* orthorhombic Ir2RuSc3P3 in Amm2, #38: PBEsol density of states within about 0.2 eV of the Fermi energy 0.509 states/eV per atom
* orthorhombic GaFeSrO4 in Pnma, #62: PBE+U E_form -2.3 eV atom⁻¹
* CrTiNbN3 in P3m1, -3% biaxial strain in the (0001) plane, other dimensions held: PBEsol average nearest-neighbor distance ⟨dNN⟩ 2.044 angstrom, minimum first-shell distance around N 2.003 angstrom, longest N–neighbour distance in the first coordination sphere 2.155 angstrom
* cinnabar HgTe, (0001) biaxial strain, ε∥ = +2.25%, ε⊥ = 0: PBEsol lowest Γ-point phonon frequency excluding acoustic modes (imaginary reported as negative) 18.03 1/cm
* monoclinic BaNCSCl in P21/m, #11, -1.5% uniaxial deformation along [010]: PBE calculated band gap Eg 4.2 eV
* orthorhombic CuAsF4 in Cmmm, #65, under 8 GPa: WC density of states within about 0.2 eV of the Fermi energy 0.439 states/eV per atom, spin polarization near the Fermi level -61.51 %, maximum atom-resolved spin moment 0.171 μB
* SnSi3O8 in C2, +3% uniaxial strain along [010]: PBEsol (remark: doubtful) hole effective mass (harmonic mean over directions) 5.091 mₑ
* hexagonal ScBN2 in P-6m2, #187, with the lattice vectors of AlBN2: LDA density of states within about 0.2 eV of the Fermi energy 0.411 states/eV per atom, ⟨vF⟩ 2.667 10⁵ m/s
* trigonal MoTiS2Se2 in P3m1, #156: PBE+D3(BJ) volume per atom 19 Å3/atom
* NiAs-type MnSb: MACE-MPA-0 (machine-learned potential) volume per atom 20 Å3/atom; vs observed: volume 21.42 Å³/atom (diffraction)
* orthorhombic CrZrHfN3 in Imm2, #44: PBEsol (remark: doubtful) calculated band gap Eg 0.0 eV
* cuprite-type Ag2O, -1% (001) biaxial strain: HSE06 calculated band gap Eg 1.2 eV; vs observed: unstrained Ag2O (Pn-3m): band gap 1.4 eV